At the rev-vdW-DF2 level, SnPb2Se2Te (No. 164) shows a cell volume per atom of 31.6 Å³ per atom.

At the DFT-PBEsol level, HgLiSeI (No. 160) shows a cell volume per atom of 30.0 Å³ per atom.

At the DFT-r2SCAN level, NaLi3Sr2Se4 (Cm) shows a cell volume per atom of 24.5 Å³ per atom.

At the DFT-PBEsol level, CdZn3Ca2Se2Te4 (No. 5) shows a cell volume per atom of 31.1 Å³ per atom.

According to DFT-r2SCAN, FrIBrCl (No. 160) has a cell volume per atom of 39.9 Å³ per atom.

According to r2SCAN+D4, gallium monoselenide (GaSe) (No. 58) has a cell volume per atom of 25.8 Å³ per atom. Measurements on GaSe (P63/mmc) find a volume of 24.13 Å³/atom (diffraction).

According to DFT-PBEsol, lithium strontium silver antimonide (LiSr2AgSb2) (No. 187) has a cell volume per atom of 27.2 Å³ per atom.

At the DFT-PBEsol level, Ga4PAs2Sb (No. 82) (-2% uniaxial strain along [110]) shows a cell volume per atom of 23.1 Å³ per atom.

According to DFT-r2SCAN, Al2Ga2In2Sb5As (No. 1) has a cell volume per atom of 29.8 Å³ per atom.

According to DFT (LDA), Al4Sb3Se (No. 25) has a cell volume per atom of 21.9 Å³ per atom.

According to DFT-HSE06, titanium molybdenum ruthenium nitride (TiMo2RuN4) (No. 164) has a cell volume per atom of 9.7 Å³ per atom.

At the DFT-r2SCAN level, Sr2PdGa3 (P-6m2) shows a cell volume per atom of 25.3 Å³ per atom.

At the SOGGA level, Sn3SSe2 (C2/m) shows a cell volume per atom of 25.0 Å³ per atom.

At the r2SCAN+D3(BJ) level, palladium platinum tin sulfide (PdPtSn2S8) (No. 2) (+3.6% biaxial strain in the (100) plane) shows a cell volume per atom of 21.5 Å³ per atom.

According to r2SCAN+rVV10, Au2InGaSe2Te2 (C2) has a cell volume per atom of 28.4 Å³ per atom.

According to GFN1-xTB (tight binding), zinc-blende SiGe (-0.5% uniaxial strain along [110]) has a cell volume per atom of 23.1 Å³ per atom.

At the DFT-r2SCAN level, tin copper germanide (SnCuGe) (No. 216) shows a cell volume per atom of 19.5 Å³ per atom.

According to r2SCAN+SOC, magnesium germanium diphosphide (MgGeP2) (No. 122) has a cell volume per atom of 22.1 Å³ per atom.

At the SevenNet-l3i5 (machine-learned potential) level, scandium hafnium nitride (Sc2HfN3) (No. 139) shows a cell volume per atom of 11.5 Å³ per atom.

At the DFT-r2SCAN level, LaInSiSn (No. 47) shows a cell volume per atom of 25.0 Å³ per atom.

According to HSE03, scandium cobalt iridium boride (ScCoIr2B2) (No. 66) (+1% biaxial strain in the (010) plane) has a cell volume per atom of 12.1 Å³ per atom.

At the TM level, tin germanide (SnGe) (No. 216) (+4.5% biaxial strain in the (001) plane) (remark: doubtful: the differences between the cells may be largely numerical noise or rounding) shows a cell volume per atom of 29.3 Å³ per atom.

According to DFT-HSE06, scandium gallium aluminum nitride (ScGa2Al2N5) (No. 160) has a cell volume per atom of 11.6 Å³ per atom.

At the r2SCAN+rVV10 level, delafossite CoPdO2 shows a cell volume per atom of 10.1 Å³ per atom.

At the HSEsol level, beryllium zinc telluride (BeZn2Te3) (No. 156) (at 1.5 GPa) shows a cell volume per atom of 25.3 Å³ per atom.

According to r2SCAN+D3(BJ), InGaS2 (R3m) (-1% biaxial strain in the (0001) plane) has a cell volume per atom of 23.5 Å³ per atom.

According to DFT-r2SCAN, Pd6Ag2B (Fm-3m) has a cell volume per atom of 14.7 Å³ per atom.

According to DFT-PBEsol, dilithium peroxide (LiO) (No. 136) has a cell volume per atom of 9.7 Å³ per atom. In experiments on LiO (P63/mmc), the volume is 8.47 Å³/atom (diffraction).

According to Hartree-Fock+SOC, HgTe (F-43m) has a cell volume per atom of 37.6 Å³ per atom. As measured, HgTe (F-43m) has a volume of 33.70 Å³/atom (diffraction).

According to WC, barium lead indium nitride (BaPbIn2N2) (No. 74) has a cell volume per atom of 21.8 Å³ per atom.

According to PET-MAD-S 1.6 (machine-learned potential), SnCdSSe (No. 187) has a cell volume per atom of 23.9 Å³ per atom.

According to rVV10, SiC2O4 (C2/c) has a cell volume per atom of 13.1 Å³ per atom.